{"formula": "orthorhombic MgCd₂ZnSe₄", "sg": "Imm2", "xc": "DFT-r2SCAN", "mean electron effective mass [electron masses]": 0.13}
{"formula": "Ti3AlN", "sg": "Pm-3m", "case": "+1.5% biaxial strain in the (001) plane, other dimensions held", "xc": "DFT-PBEsol", "computed band gap [eV]": 0.00}
{"formula": "orthorhombic NbRuCo₂", "sg": "Pmm2", "case": "+1% uniaxial deformation along [100]", "xc": "DFT-r2SCAN", "density of states within about 0.4 eV of the Fermi level [states/eV per atom]": 0.928}
{"formula": "trigonal Cd₂ZnSe₃", "sg": "P3m1", "xc": "Stillinger-Weber (force field)", "volume [Å³ per atom]": 25.9}
{"formula": "orthorhombic VIrSi₂", "sg": "Pmc2₁", "case": "(001) in-plane biaxial strain of -3%, no out-of-plane cell relaxation", "xc": "DFT-r2SCAN", "remark": "doubtful", "energy relative to the unstrained cell [meV/atom]": 42.65}
{"formula": "tetragonal Fe₂Pd", "sg": "I4/mmm", "xc": "SCAN", "net magnetic moment [μB per atom]": 2.07}
{"formula": "monoclinic SnSi₇Ge₈", "sg": "Cm", "case": "+1.2% equibiaxial strain in (100)", "xc": "DFT (LDA)", "computed band gap [eV]": 0.26}
{"formula": "trigonal Mo₂Se₃Te", "sg": "P3m1", "case": "-3% equibiaxial strain in (0001)", "xc": "PBE+D3(BJ)", "computed band gap [eV]": 0.60, "expt.": "Mo2Se3Te (alloy, P63/mmc): optical gap = 1.42 eV (1 layer, photoluminescence peak)"}
{"formula": "cubic manganese gallate", "sg": "Fd-3m", "xc": "MACE-MPA-0 (machine-learned potential)", "shear modulus (Hill average) [GPa]": 56.51, "Young's modulus (Hill average) [GPa]": 151.7, "Poisson's ratio (Hill average)": 0.343, "longitudinal speed of sound in a polycrystal [km/s]": 6.604, "transverse speed of sound in a polycrystal [km/s]": 3.232, "elastic Debye temperature [K]": 481.2}
{"formula": "monoclinic KFeTe₂", "sg": "C2/c", "xc": "PET-OMat-S (machine-learned potential)", "remark": "without LO-TO splitting", "highest zone-center phonon frequency [cm⁻¹]": 247}
{"formula": "PbMg4S5", "sg": "I4/mmm", "xc": "PET-MAD-S 1.6 (machine-learned potential)", "formation energy [eV per atom]": -1.41}
{"formula": "Ga3NPAs", "sg": "P3m1", "xc": "MACE-MPA-0 (machine-learned potential)", "elastic constant C44 [GPa]": 34.88, "Poisson's ratio (Hill average)": 0.311, "Vickers hardness (empirical estimate) [GPa]": 5.167, "longitudinal speed of sound in a polycrystal [km/s]": 5.063, "transverse speed of sound in a polycrystal [km/s]": 2.651, "elastic Debye temperature [K]": 332.6}
{"formula": "CdAl2Se4", "sg": "Fd-3m", "xc": "DFT-PBE", "lattice constant a [Å]": 10.96, "density [g/cm³]": 4.861, "mean distance to the nearest neighbour [Å]": 2.603, "expt.": "a = 10.77 Å (spinel, high-pressure phase, made at 4.5 GPa and 400 C), density = 5.13 g/cm³ (spinel, high-pressure phase, made at 4.5 GPa and 400 C, X-ray density)"}
{"formula": "cubic cesium lead trichloride", "sg": "Pm-3m", "case": "-1.6% equibiaxial strain in (111)", "xc": "DFT-PBE", "computed smallest direct gap [eV]": 1.864}
{"formula": "hexagonal lead(II) telluride", "sg": "P6₃/mmc", "xc": "PET-MAD-S 1.6 (machine-learned potential)", "energy relative to the rocksalt structure [meV/atom]": 31.66}
{"formula": "w-boron nitride", "sg": "P6₃mc", "case": "-2.4% uniaxial deformation along [1-100]", "xc": "HSE06@PBE", "computed band gap [eV]": 6.41, "expt.": "unstrained BN (phase not stated): band gap = 6.4 eV (300 K, indirect)"}
{"formula": "Ti2PtPdSi4", "sg": "Pm", "case": "-1% uniaxial strain along [010]", "xc": "DFT-r2SCAN", "longest distance from Ti to its first shell of neighbours [Å]": 2.898, "mean transverse strain [%]": 0.457}
{"formula": "monoclinic GaScN₂", "sg": "Cm", "xc": "DFT-PBE", "mean distance from the Sc site to its 4 nearest neighbours [Å]": 2.093}
{"formula": "hexagonal Na3Bi", "sg": "P63/mmc", "xc": "DFT-PBEsol", "density [g/cm³]": 3.789, "mean distance to the nearest neighbour [Å]": 3.161, "lattice constant a [Å]": 5.407, "lattice constant c [Å]": 9.623, "mean distance from the Bi site to its 11 nearest neighbours [Å]": 3.349, "expt.": "density = 3.7 g/cm³ (hexagonal, calculated density), a = 5.459, c = 9.674 Å (powder, Debye-Scherrer X-ray diffraction)"}
{"formula": "orthorhombic Al₃AsSb₂", "sg": "Imm2", "xc": "DFT-PBE", "density [g/cm³]": 3.967, "mean distance to the nearest neighbour [Å]": 2.561, "lattice constant a [Å]": 4.292, "lattice constant b [Å]": 12.87, "lattice constant c [Å]": 6.056, "mean distance from the Al site to its 4 nearest neighbours [Å]": 2.628}
{"formula": "monoclinic W₃Mo₂", "sg": "C2/m", "case": "under +1.5% shear between [001] and [010]", "xc": "DFT-PBE", "density of states within about 0.2 eV of the Fermi level [states/eV per atom]": 0.520}
{"formula": "LiV2O4", "sg": "P21/m", "xc": "DFT-PBEsol", "density of states within about 0.4 eV of the Fermi level [states/eV per atom]": 0.521, "spin polarisation near the Fermi level [%]": 85.20, "largest spin moment on one atom [μB]": 1.356}
{"formula": "tetragonal Sr₂ZrSnO₆", "sg": "I4/m", "xc": "optB88-vdW", "remark": "doubtful", "hole mass (harmonic mean over directions) [m_e]": 2.551}
{"formula": "orthorhombic cuprous aluminum chloride", "sg": "Cmmm", "case": "at 6 gigapascals", "xc": "MACE-MPA-0 (machine-learned potential)", "volume [Å³ per atom]": 19.0, "expt.": "CuAlCl4 (Pna21) at ambient pressure: volume = 25.06 Å³/atom (293 K, diffraction)"}